Computed values

According to MACE-MPA-0+D3(BJ) (machine-learned potential), Zr3S2Se4 in C2/m has an E_f of -1.5 eV per atom. Experiment gives C (diamond, Fd-3m) a band gap of 5.45 eV. According to r²SCAN, bct C in I4/mmm, no. 139 has a theoretical bandgap energy of 2.6 eV. According to PBEsol, WC-type TaN (-0.5% biaxial strain parallel to (0001)) (remark: without LO-TO splitting) has a highest-frequency Γ mode without LO–TO splitting of 561 cm-1. According to SevenNet-0 (machine-learned potential), SrI2 in Fm-3m, no. 225 (biaxially strained by +3% in the (001) plane, cell otherwise fixed) has an E_strain of 11.38 meV atom⁻¹ and a mean in-plane normal stress in the tension-positive convention of 1.290 GPa. According to GW (G0W0@PBE), TaNbO5 in Pm, no. 6 (uniaxial [100] strain of -1.5%) has a theoretical bandgap energy of 2.9 eV. According to PBEsol, Mg3Ti2O7 in Cmc21, no. 36 (+1.2% biaxial strain parallel to (001)) has an atomic volume of 10 Å3/atom. Measurements on TaS2 (P63/mmc) at ambient pressure find a = 3.317, c = 12.11 Å (powder XRD). Measurements on TaS2 (hexagonal, P63/mmc) at ambient pressure find a density of 6.86 g/cm³. According to PBE+D3(BJ), 2H-TaS2 in P63/mmc, no. 194 (at 6 GPa) has a cell parameter a of 3.246 Å, a length of lattice vector c of 11.38 Å, a mass per unit volume of 7.834 g/cm^3, a mean NN distance of 2.444 Å, a shortest Ta–neighbor distance in the first coordination shell of 2.444 Å and a maximum first-shell bond length around tantalum of 2.444 Å. According to HSE06@PBE, ordered CdS0.5Se0.5 in R3m, no. 160 (+3% biaxial strain parallel to (0001)) has a theoretical bandgap energy of 1.5 eV.